At the GLLB-SC level, ordered Ga<sub>0.5</sub>Al<sub>0.5</sub>Sb (space group R3m, No. 160) (under biaxial strain of -3% in the (0001) plane, other dimensions fixed) shows a calculated band gap of 0.91 eV.

At the DFT-r2SCAN level, ordered Hf<sub>0.5</sub>Zr<sub>0.5</sub>Se<sub>2</sub> (space group Pmmn, No. 59) shows a calculated band gap of 0.63 eV.

According to MS2, ThRu2Ge2 (space group I4/mmm) has a calculated band gap of 0.00 eV.

According to DFT-r2SCAN, ScIn<sub>2</sub>N<sub>3</sub> (space group Cmc2<sub>1</sub>, No. 36) (-1% [001] uniaxial strain) has a calculated band gap of 1.90 eV.

According to DFT-PBEsol, W3ZrS4Se4 (space group P-6m2) has a calculated band gap of 0.00 eV.

At the DFT-PBEsol level, alpha-cristobalite SiO2 (space group P41212) shows a calculated band gap of 5.58 eV. Experimentally, SiO2 (amorphous, fused silica) has a band gap of 9.0 eV (298 K).

At the DFT-r2SCAN level, ordered HgSe<sub>0.25</sub>Te<sub>0.75</sub> (space group P-43m, No. 215) shows a calculated band gap of 0.00 eV.

According to DFT-PBEsol, LaMnRuSi2 (space group I-4m2) (+3% uniaxial strain along [100], other dimensions held) has a calculated band gap of 0.00 eV.

At the DFT-PBE level, Ru<sub>2</sub>Co<sub>4</sub>NiPt (space group P2/m, No. 10) (ε<sub>biax</sub> = +1.5% in the (010) plane) shows a calculated band gap of 0.00 eV.

According to DFT-PBEsol, TaWIr<sub>3</sub>Cu (space group R3m, No. 160) has a calculated band gap of 0.00 eV.

At the AM05 level, cadmium(II) chloride (space group Pbcn, No. 60) shows a calculated band gap of 2.43 eV. Experimentally, CdCl2 (R-3m) has a band gap of 6.4 eV (single crystal, near-normal-incidence reflectance).

According to DFT-r2SCAN, magnesium tin nitride (space group P3m1, No. 156) (at the lattice parameters of MgGeN<sub>2</sub>) has a calculated band gap of 0.61 eV. As measured, unstrained MgSnN2 (alloy, Fm-3m) has a band gap of 2.3 eV.